We ran r2SCAN+rVV10 on carbon bisulfide in P4₂/mnm (at 1 GPa) and found that its lowest zone-center optical phonon frequency (negative if imaginary) is 73.55 cm-1.
We ran HISS on Al₂CoNi₂MnTi₂ in P-4m2 (on the lattice of Ti2MnRh2CoAl2) and found that its calculated band gap Eg is 0.00 eV.
When FeSbTe in P2₁/c (+0.75% uniaxial strain along [100]) is calculated with HSE06 hybrid DFT, the distance from iron to the furthest atom in its first coordination sphere is 2.608 angstrom and the mean transverse normal strain is -0.143 %.
When Co₅Cr in Amm2 is calculated with MACE-MPA-0 (machine-learned potential) (remark: without LO-TO splitting), the ω_max(Γ) is 240 cm-1.
We ran v2-sregTM on Au₅AgCo in R3m (spins alternating (11-20) planes) and found that its total magnetic moment per atom is 0.00 μ_B/atom.
We ran optB88-vdW on Pt₄GeTe₅ in R-3m (remark: doubtful: it includes the strain energy of another functional's geometry) and found that its ΔHf is -0.14 eV atom⁻¹.
We ran HSE06+D3(BJ) on C₄H₆I₂N₂Zn in Cmcm (at 4 GPa) and found that its lowest zone-center optical phonon frequency (negative if imaginary) is -279.1 cm-1.
We ran DFT-LDA on CaSn2S3 in P-3m1 (at 1.5 GPa) and found that its calculated band gap Eg is 0.35 eV.
When OsFeNi4 in Pmmm is calculated with PBEsol+DMFT, the maximum long-time d-shell magnetic moment in the paramagnetic phase is 2.393 μ_B and the largest equal-time local magnetic moment of any d shell is 2.671 μ_B.
When Al₂CuAgHg₄ in R-3m is calculated with AM05 (remark: doubtful: it includes the strain energy of another functional's geometry), the ΔHf is -0.05 eV atom⁻¹.
When Hf2Ti2IrCu in P4/mmm (-3.6% biaxial strain in the (001) plane, other dimensions held) is calculated with vdW-DF-C09, the density of states within about 0.2 eV of the Fermi energy is 0.469 states/eV per atom.
We ran HSE06+D3(BJ) on ordered TiNBr₀.₅I₀.₅ in Pmm2 and found that its ΔHf is -1.57 eV atom⁻¹.
When C6H16ClN in P31c (at 1.5 GPa) is calculated with HSE06+D3(BJ), the calculated minimum direct band gap is 7.803 eV.
When CoPt2Cu in P4/mmm is calculated with DFT (PBEsol), the longitudinal acoustic velocity (polycrystalline average) is 4.812 km/s, the aggregate shear-wave velocity VS is 2.516 km/s and the θD from the mean sound velocity is 355.5 K.
When TiRuRhIn in F-43m is calculated with DFT (PBEsol), the bulk modulus B is 210 GPa.
In experiments on MgO (Fm-3m), the band gap is 7.8 eV. We ran GW (G0W0@HSE06) on periclase (magnesium monoxide) and found that its calculated minimum direct band gap is 8.196 eV.
When LiCs₂NF₆ in Fm-3m is calculated with WC, the calculated band gap Eg is 2.85 eV.
We ran MACE-MPA-0 (machine-learned potential) on Au₃InSbBi in P2₁/m and found that its bulk modulus B is 47 GPa.
When MgRbAs in P4/nmm (on the lattice of RbMgSb) is calculated with DFT (PBEsol), the elastic modulus C11 is 37.73 GPa, the elastic modulus C12 is -1.00 GPa, the elastic modulus C13 is 1.15 GPa, the elastic modulus C33 is -2.11 GPa and the elastic modulus C44 is 9.73 GPa.
We ran r2SCAN meta-GGA on Sn₂Hg₃S₂Te₃ in R3m and found that its calculated band gap Eg is 0.00 eV.
When CrRh5 in P4/mmm (+2.4% uniaxial strain along [100], other dimensions held) is calculated with PET-OMat-S (machine-learned potential), the energy relative to the unstrained structure is 10.21 meV atom⁻¹ and the uniaxial stress (tension positive) is 9.622 GPa.
When SiO2 in Fd-3m (+4.5% uniaxial strain along [111]) is calculated with r2SCAN meta-GGA, the energy relative to the unstrained structure is 22.80 meV atom⁻¹ and the uniaxial stress (tension positive) is 9.902 GPa.
We ran r2SCAN+rVV10+SOC on MgHg2ZnTe4 in P-4m2 (-1% uniaxial strain along [001]) and found that its CBM effective mass is 0.06 m_e.
When PtCrRuV in Pmmm is calculated with r2SCAN meta-GGA, the ΔHf is -0.18 eV atom⁻¹.
When MnCdGe2As4 in I-4 is calculated with EV93, the total magnetic moment per atom is 0.62 μ_B/atom.
We ran r2SCAN meta-GGA on Mo3Co4Ni5 in P4/mmm (-1.5% uniaxial strain along [110]) and found that its calculated band gap Eg is 0.00 eV.
When Al₂GaSb₃ in P3m1 (P3m1 order with 17% unlike pairs) is calculated with r2SCANh, the calculated minimum direct band gap is 1.211 eV.
In experiments on C10H8N2 (P21/c) at ambient pressure, the volume is 10.67 Å³/atom (100 K, diffraction). When C₁₀H₈N₂ in P2₁/c (at 4.5 GPa) is calculated with r2SCAN+D3(BJ), the V/N is 8.2 Å3/atom.
We ran HSE06 hybrid DFT on NiV₈ in I4/mmm and found that its calculated band gap Eg is 0.00 eV.
When PdMg₂H₄ in I4/mmm is calculated with PET-MAD-S 1.6 (machine-learned potential), the lowest zone-center optical phonon frequency (negative if imaginary) is 134.2 cm-1.
We ran rev-vdW-DF2 on Pb₃SnMn₂ in Fmm2 (-1.2% biaxial strain in the (001) plane) and found that its density of states within about 0.2 eV of the Fermi energy is 0.684 states/eV per atom, its spin polarization near the Fermi level is -12.01 % and its maximum site-projected spin moment is 2.781 μ_B.
We ran MS-B86bl on Al2Ga6P2Sb5As in Cm (remark: doubtful: it includes the strain energy of another functional's geometry) and found that its ΔHf is -0.20 eV atom⁻¹.